compound; space group; case; functional; V/N [Å³ per atom]; measured
monoclinic Al2SSe2; Cm; -; SevenNet-0 (machine-learned potential); 24.7; -
orthorhombic NiPtRu4; Cmmm; -; DFT-PBEsol; 13.2; -
tetragonal ScYSi; P4/nmm; -; DFT-PBEsol; 22.1; -
cubic GaCoFeV; F-43m; (001) plane strained biaxially by -0.8%; DFT (r2SCAN); 11.5; -
monoclinic ordered In0.25Ga0.25Al0.5Sb0.5As0.5; Cm; +3.6% [010] uniaxial strain; PET-MAD-S 1.6 (machine-learned potential); 27.6; -
rhombohedral AlCo3ZrY; R3m; -; vdW-DF3-opt1; 14.7; -
trigonal AuScS2; P3m1; -; DFT-PBEsol; 19.9; -
tetragonal Rh2SrB2N; I4/mmm; -; optB88-vdW; 12.8; -
rhombohedral ordered Hg0.4Zn0.6S; R3m; -1% [11-20] uniaxial strain; DFT-PBEsol; 21.4; -
orthorhombic NbYO4; Cmmm; -; MACE-MPA-0 (machine-learned potential); 13.8; NbYO4 (C2/c): volume = 12.22 Å³/atom (diffraction)
Ga5In3N6As2; P3m1; -; hybrid DFT (HSE06); 15.5; -
wolframite-type WMgO4; -; (001) plane strained biaxially by +1.6%; PET-OMAD-S (machine-learned potential); 11.2; unstrained WMgO4 (P2/c): volume = 11.00 Å³/atom (diffraction)